We ran PET-OMat-S (machine-learned potential) on Mg₃Li₂Au (space group P3̄m1, No. 164) (biaxially strained by +0.75% in the (101̄0) plane) and found that its strain energy is 0.503 meV per atom and its average of the two in-plane principal stresses (tension taken as positive) is 0.593 GPa. When Ti₂MoWCN (space group Imm2, No. 44) is calculated with GGA-PBE, the longest C–neighbour distance in the first coordination sphere is 2.139 Å. When MgZn₂Te₃ (space group P3m1, No. 156) (biaxially strained by +1.6% in the (112̄0) plane) is calculated with PET-OMat-S (machine-learned potential), the atomic volume is 31.8 Å³/atom. When ZrTi₃Si₄ (space group Pm, No. 6) (biaxially strained by +2.4% in the (001) plane) is calculated with GGA-PBEsol, the atomic volume is 15.7 Å³/atom. We ran SevenNet-0 (machine-learned potential) on Pt₃Ni₃GeSi₅ (space group Pm, No. 6) and found that its heat of formation is -0.48 eV/atom. We ran SevenNet-0 (machine-learned potential) on RuCo₃Si₈ (space group R3̄m, No. 166) (8 GPa) and found that its atomic volume is 12.8 Å³/atom. We ran MACE-MPA-0 (machine-learned potential) on Mn5CdSe (space group P4/mmm) and found that its heat of formation is 0.28 eV/atom. We ran DFT-LDA on MnFePtNi (space group Pmmm, No. 47) (+2.4% biaxial strain in (001), no Poisson relaxation) and found that its average nearest-neighbor distance is 2.589 Å, its smallest first-neighbour distance of platinum is 2.589 Å and its longest Pt–neighbour distance in the first coordination sphere is 2.599 Å. We ran GGA-PBEsol on RhCo₄Ni (space group P3m1, No. 156) (4 GPa) and found that its near-Fermi-level density of states (DOS, window half-width ≈ 0.2 eV) is 1.266 states/eV per atom, its DOS spin polarization near E_F is -42.91 % and its largest atomic spin magnetic moment is 1.682 μB. We ran GGA-PBEsol on SrHfNi₂Sb₂ (space group R3m, No. 160) (uniaxial [11̄00] strain of +2%) and found that its atomic volume is 21.5 Å³/atom. We ran MACE-MPA-0 (machine-learned potential) on SrMnIn2 (space group I4/mmm) (remark: not the ground state) and found that its lowest zone-center optical phonon frequency (negative if imaginary) is 14.02 1/cm. When HfZr (space group P6̄m2, No. 187) (6 GPa) is calculated with GGA-PBEsol, the atomic volume is 21.0 Å³/atom. We ran RPBE on La5Sn3 (space group P63/mcm) and found that its near-Fermi-level density of states (DOS, window half-width ≈ 0.4 eV) is 1.084 states/eV per atom. We ran DFT-LDA on HfTa3O8 (space group Cmmm) (remark: doubtful) and found that its near-Fermi-level density of states (DOS, window half-width ≈ 0.4 eV) is 0.805 states/eV per atom. We ran GGA-PBE on RuPdGe (space group P4/nmm, No. 129) (biaxially strained by -1.5% in the (001) plane) and found that its strain perpendicular to the (001) plane is 2.271 %. We ran GGA-PBE on Li₂Cu₂SnS₄ (space group I4̄2m, No. 121) and found that its harmonic average of the effective mass of holes over crystal directions is 0.298 m_0. When SrPbCuO₃ (space group Imm2, No. 44) (10 GPa) is calculated with GGA-PBEsol, the near-Fermi-level density of states (DOS, window half-width ≈ 0.2 eV) is 0.130 states/eV per atom. We ran GGA-PBE on LiSbTe2 (space group R3m) and found that its heat of formation is -0.35 eV/atom. In experiments on MgZnO2 (alloy, P63mc), the band gap is 4.5 eV (film). We ran GGA-PBEsol on MgZnO₂ (space group P3m1, No. 156) (16 GPa) and found that its calculated direct gap E_g,dir is 2.192 eV. We ran GGA-PBE on WTiV₂O₈ (space group P2/m, No. 10) (4 GPa) and found that its atomic volume is 10.5 Å³/atom. We ran GGA-PBEsol on HfMn (space group P6̄m2, No. 187) (remark: not the ground state) and found that its calculated E_gap is 0.00 eV. When CdHgTe2 (space group P-4m2) (+2% biaxial strain in the (100) plane) is calculated with GGA-PBEsol, the strain energy is 5.165 meV per atom and the average of the two in-plane principal stresses (tension taken as positive) is 1.286 GPa. When HfZr₃O₈ (space group Cmmm, No. 65) is calculated with GW (G₀W₀@PBE), the calculated direct gap E_g,dir is 4.823 eV. We ran PBE+U on CoTeO₄ (space group P2₁/c, No. 14) and found that its heat of formation is -1.46 eV/atom. We ran rev-vdW-DF2 on WNbSe₂Te₂ (space group P3m1, No. 156) (biaxially strained by -0.8% in the (0001) plane) and found that its strain perpendicular to the (0001) plane is 0.398 %. When BaCaGa₂Bi₂ (space group P2/m, No. 10) is calculated with GGA-PBEsol, the lattice constant a is 4.545 Å, the unit-cell parameter b is 4.451 Å, the lattice parameter c is 9.004 Å, the theoretical density is 6.704 g/cm3, the average nearest-neighbor distance is 2.881 Å and the conventional unit-cell parameter β is 92.01 deg. We ran DFT-LDA on Ga₂TeS (space group R3̄m, No. 166) and found that its heat of formation is -0.36 eV/atom. We ran GGA-PBE on HfMo₃N₄ (space group P2/m, No. 10) and found that its near-Fermi-level density of states (DOS, window half-width ≈ 0.2 eV) is 0.452 states/eV per atom. We ran GGA-PBEsol on Al₄Sb₃Bi (space group Cm, No. 8) (at the lattice parameters of Ga₄Sb₃Bi) and found that its CBM effective mass is 0.18 m_0. We ran SCAN on CsCl-type LiAu (space group Pm-3m) and found that its atomic volume is 14.6 Å³/atom. When K₃BaSe₂I (space group P4/mmm, No. 123) (at the lattice parameters of K₃BaSe₂Br) is calculated with GGA-PBEsol (remark: doubtful: differences from other cells or methods may come from unequal k-meshes, smearings or other settings), the average ε_∞ is 4.060. When LuCd (Pm-3m) is measured, a = 3.64 Å (CsCl type, 298 K). We ran GGA-PBEsol on B2 LuCd and found that its theoretical density is 10.12 g/cm3, its average nearest-neighbor distance is 3.128 Å, its lattice constant a is 3.612 Å and its mean Lu-site bond distance (CN = 8) is 3.128 Å.